Calculated properties

Crystal	Symmetry	System	Functional	Theoretical band gap [eV]	measured
rhombohedral BaO₃Ti	R3m	+3% biaxial strain in the (0001) plane	PBE	2.55	BaO3Ti (P4mm): band gap 3.3 eV (n-type)
TiSnF8	-	sheet, -1% biaxial strain in its plane	LAK	4.47	-
ordered Ga₀.₅Al₀.₅N	R3m	-	LDA	2.76	-
TiSSe	-	sheet, on the lattice of ZrSSe	HSE06	1.02	-
CdS₂Te₂Zn₃	Cmm2	+1% uniaxial strain along [001]	rSCAN	1.11	-
ordered PbSe₀.₂Te₀.₈	I4/mmm	-	PBE	0.43	-
ordered InP₀.₆As₀.₄	R3m	-	LDA (VWN)	0.00	InP0.6As0.4 (alloy, F-43m): band gap 0.93 eV (film, 4 K, photoluminescence)
K3TaNb2O9	Cmmm	+1% uniaxial strain along [010]	HSE06@PBE	3.55	-